Computed values

Ca$_4$P$_2$IBr (No. 10) / LAK / reciprocal of the direction-averaged inverse hole effective mass 0.858 m0
Y2ZrP3 (I4/mmm) / PBEsol (remark: without LO-TO splitting) / top zone-centre optical mode 337 cm⁻¹
BaAl$_4$GeSi$_2$ (No. 123) / SG4 / density of electronic states g(E) within roughly 0.2 eV on either side of the Fermi level 0.444 states/eV per atom
Mg$_2$Pd (No. 164) / PET-OMat-S (machine-learned potential) / volume 17.8 Å^3/atom
Ti$_4$CoPd (No. 123) / PBEsol / magnetic moment 0.07 μ_B/atom
TiTaCr$_4$ (No. 216), (110)-plane biaxial strain: +2%, cell clamped out of plane / PBEsol (remark: without LO-TO splitting) / top zone-centre optical mode 397 cm⁻¹
ordered PtS0.5Se0.5Te (Cm) / rVV10 / density of electronic states g(E) within roughly 0.4 eV on either side of the Fermi level 0.340 states/eV per atom
L12 TiIr$_3$ (No. 221), (001) biaxial strain, ε = +2% / rev-vdW-DF2 / density of electronic states g(E) within roughly 0.2 eV on either side of the Fermi level 0.682 states/eV per atom / mean magnitude of the group velocity on the Fermi surface 4.916 10⁵ m/s / strain energy E$_s$ 15.76 meV/atom / mean in-plane stress (negative in compression) 8.769 GPa
Rb$_2$LiMoF$_6$ (No. 225) / HSE06 / magnetic moment 0.30 μ_B/atom
WCoPt (Imm2), -1% uniaxial strain along [010] / LDA / computed band gap 0.00 eV
K$_2$ZnSnSeTe$_3$ (No. 8) / r2SCAN / computed band gap 0.20 eV
KScMnCl$_6$ (No. 149) / PBEsol+SOC / magnetic moment 0.56 μ_B/atom
YRu$_2$Ga$_2$C (No. 123) / rMS-RPBEl / computed band gap 0.00 eV
α-N (No. 205) / HSE06+D3 (remark: doubtful: two programs disagree under rev-vdW-DF2) / a 5.543 Å [experimental value: a = 5.661 Å (α-N)]
ordered Hf$_{0.5}$Zr$_{0.5}$Se$_5$ (No. 38) / r2SCAN+D3(BJ) / Γ-point frequency of the computational cell's topmost phonon branch 308.2 cm⁻¹ / formation energy referenced to the Cmcm phases of ZrSe$_5$ and HfSe$_5$ 0.071 meV/atom
ordered Ba$_{0.8}$Ca$_{0.2}$Se (No. 139) / LMBJ (remark: doubtful) / average electron effective mass 0.52 m0
CuInSn (F-43m) / r2SCAN / density of electronic states g(E) within roughly 0.2 eV on either side of the Fermi level 0.344 states/eV per atom / mean magnitude of the group velocity on the Fermi surface 11.64 10⁵ m/s / intraband plasma frequency ω$_p$ (isotropic average) 7.665 eV / ρ × λ (directional average) 10.27 10⁻¹⁶ Ω m²
Ni2AuSn (Fm-3m) / LDA / C44 73.31 GPa / Poisson's ratio from the Hill-averaged bulk and shear moduli 0.425
BeZn3Te4 (P-43m) / TM / volume 26.2 Å^3/atom
SnSi$_5$ (No. 119), uniaxially strained by +3.6% along [110] / PET-OMAD-S (machine-learned potential) / strain energy E$_s$ 7.087 meV/atom / longitudinal stress in uniaxial tension (+) or compression (−) 2.986 GPa
ThSi2-type YSi$_2$ / optB88-vdW (remark: without LO-TO splitting) / top zone-centre optical mode 402 cm⁻¹
magnetite (Fe$_3$O$_4$) (No. 227), at a pressure of 5 GPa / HSE06 (remark: doubtful: the run may have ended in a false, metastable or unconverged electronic or spin state) / largest atomic spin magnetic moment 4.006 μB [experimental value: Fe3O4 (Fd-3m) at ambient pressure: ordered moment = 4 μB (powder, for Fe, 298 K, A (tetrahedral) site, room temperature uncertain)]
In$_6$Al$_2$N$_5$As$_3$ (No. 8) / r2SCAN / mean distance between the nitrogen site and the 4 closest atoms 2.149 Å
SrAgSCl (No. 129), uniaxially strained by -2.4% along [001] / r2SCAN+D3(BJ)-ATM / minimum optical phonon frequency ω$_{min}$ at the Γ point (imaginary modes negative) 38.56 cm⁻¹ / average ε$_∞$ 5.144 / long-wavelength index of refraction (isotropic average) 2.268
L12 HfIr$_3$, +0.75% [001]/[110] shear strain / PBEsol / minimum optical phonon frequency ω$_{min}$ at the Γ point (imaginary modes negative) 132.7 cm⁻¹
NaErSe$_2$ (No. 166) / PET-OMat-S (machine-learned potential) / minimum optical phonon frequency ω$_{min}$ at the Γ point (imaginary modes negative) 100.3 cm⁻¹
Ta3NbC2Se4 (Cm) / rVV10 / computed band gap 0.00 eV
NaCl-type BaTe, (110) biaxial strain, ε = -1.5% / GW (G0W0@PBE) / computed band gap 2.42 eV
Ca$_2$In$_2$O$_5$ (No. 121) / HLE16 / reciprocal of the direction-averaged inverse hole effective mass 2.362 m0
LaFe$_2$C$_2$ (No. 139), (001) biaxial strain, ε = +3% / PBEsol / volume 12.3 Å^3/atom
MgLaAg$_2$ (No. 225) / PBEsol / computed band gap 0.00 eV
V2CGe (P63/mmc), at 9 GPa / PBEsol / electrical resistivity at 300 K 20.2 micro-ohm cm [experimental value: V2CGe (P63/mmc) at ambient pressure: resistivity = 21 μΩ cm (295 K)]